Computed values

When MgGaAlSe4 in I-4 is calculated with AM05, the calculated Eg is 2.31 eV. When Mo2Se3Te in P3m1 (uniaxially strained by +1% along [11-20]) is calculated with GW (G0W0@PBE) (remark: doubtful), the calculated Eg is 0.94 eV. Experiment gives Mo2Se3Te (alloy, P63/mmc) an optical gap of 1.42 eV (1 layer, photoluminescence peak). We ran GW (G0W0@PBE) on ScInAl2N4 in P3m1 and found that its calculated Eg is 2.62 eV. We ran PBE on Ti3SiO8 in Pm and found that its calculated Eg is 2.52 eV. We ran PBE+D3(BJ) on Sn4S5Se3 in P3m1 and found that its calculated Eg is 0.54 eV. Measurements on SnS1.25Se0.75 (alloy, P-3m1) find an optical gap of 1.71 eV (300 K, piezoreflectance). When Sn4Si4C5Ge3 in Pm (-1.5% (100) biaxial strain) is calculated with LDA, the calculated Eg is 0.00 eV. When AlH3 in R-3c (-2.25% biaxial strain in the (10-10) plane, other dimensions held) is calculated with GW (G0W0@PBE), the calculated Eg is 4.83 eV. When unstrained AlH3 (R-3c) is measured, the optical gap is 3.72 eV (powder, UV-vis diffuse reflectance absorption edge). When LaLuAl2O6 in P4/mmm is calculated with PBE, the calculated Eg is 3.23 eV.